Simulation summary

Within DFT-r2SCAN, AlZn₂Hf [P4/mmm, no. 123] is found to have an average volume per atom of 16.1 A^3/atom.

Within DFT-r2SCAN, a (1 1 1)-oriented ZnCd₂ surface [Fm3̄m, no. 225] is found to have an electron work function of 3.93 eV.

Within DFT-r2SCAN, TiHf₃C₄ [Pm3̄m, no. 221] is found to have a spectral bandwidth of optical hyperbolicity of 0.00 eV, a chroma √(a*² + b*²) of 1, a CIELAB lightness of 72, an a* of 0.00, a b* (yellowness/blueness) of 1 and a minimum ħω_p over polarizations of 3.51 eV.

a (1 1 1)-oriented Zr₃Y₄O₁₂ surface [P1̄, no. 2] was studied in DFT-r2SCAN, where its ionisation energy equals 6.34 eV.

Within r2SCAN+rVV10, Cd₄Te₃Se [Pmm2, no. 25] is found to have a r2SCAN phonon thermal conductivity in the a direction at 300 K from Boltzmann transport theory of 3.91 W m-1 K-1, a lattice thermal conductivity along the b axis at 300 K (BTE, r2SCAN) of 3.47 W m-1 K-1, a phonon thermal conductivity along the c axis at 300 K from r2SCAN Boltzmann transport calculations of 3.60 W m-1 K-1, a r2SCAN BTE mean free path Λ_50 at 50% thermal conductivity accumulation at 300 K of 126.5 nm, a r2SCAN-BTE orientationally averaged lattice thermal conductivity at 300 K in the isotopically pure limit of 3.69 W m-1 K-1 and a four-phonon contribution to the total scattering rate of heat-carrying phonons at 300 K (dispersion-corrected r2SCAN) of 30.3 %.

LiVO(PO₄)·2H₂O [Cmce, no. 64] was studied in r2SCAN+U, where its average volume per atom equals 9.2 A^3/atom. Experimentally, it has a volume of 9.20 Å³/atom (223 K, diffraction).

Within DFT-r2SCAN, Nb₂BN [Cmcm, no. 63] is found to have a ρ_ph(300 K) along the best-conducting direction (r2SCAN, SOC-corrected where applicable) of 16.48 uOhm cm.

Within HSEsol, Rb₂Sb₄S₇ [P2₁/c, no. 14] is found to have a calculated E_g (direct) of 1.86 eV, a calculated SOC-corrected band gap of 1.77 eV, a volumetric mass density of 4.03 g/cc and a decomposition energy ΔE_d (compound minus competing phases) of 1 meV/atom.